When rutile FeF2 (space group P42/mnm) is calculated with GGA-PBE (remark: in its own antiferromagnetic order), the net moment is 0.0 μB/atom. Experiment gives FeF2 (amorphous) a saturation moment per atom of 1.3 μB (film, approximate; saturated at high field, below 21 K, magnetization). We ran r²SCAN on SnMnPd2 (space group Fm-3m, cubic) and found that its net moment is 1.1 μB/atom. Measurements on it find a saturation moment per atom of 1.05 μB (ground state). We ran MS2 on V6BaO11 (space group P6_3/mmc, hexagonal) and found that its net moment is 0.6 μB/atom. When GaFeCo2 (space group Fm-3m, cubic) is calculated with r2SCANh, the net moment is 1.3 μB/atom. Measurements on it find a saturation moment per atom of 1.3 μB (low temperature compared to Tc, SQUID magnetometry). We ran revPBE on yttrium chromate(V) (YCrO4) (space group I4_1/amd, tetragonal) and found that its net moment is 0.2 μB/atom. We ran optB88-vdW on B20 FeGe (space group P213) and found that its net moment is 0.5 μB/atom. In experiments on it, the saturation moment per atom is 0.5 μB (B20, bulk, field-saturated helimagnet). We ran r²SCAN on Co3Lu (space group R-3m, rhombohedral) and found that its net moment is 1.1 μB/atom. We ran LDA on W2YbLiO8 (space group P2/c, monoclinic) and found that its net moment is 0.1 μB/atom. We ran optB88-vdW on Rh2Si (space group Pnma, orthorhombic) and found that its net moment is 0.0 μB/atom. When orthorhombic YFeO3 (space group Pnma) is calculated with rVV10 (remark: in its own antiferromagnetic order), the net moment is 0.0 μB/atom. We ran AM05 on Ni3Ce7 (space group P6_3mc, hexagonal) and found that its net moment is 0.0 μB/atom. When Sn2Co3S2 (space group R-3m, rhombohedral) is calculated with HSE06+D3, the net moment is 0.4 μB/atom. In the lab, it shows a saturation moment per atom of 0.1286 μB (single crystal, 2 K, SQUID magnetometry).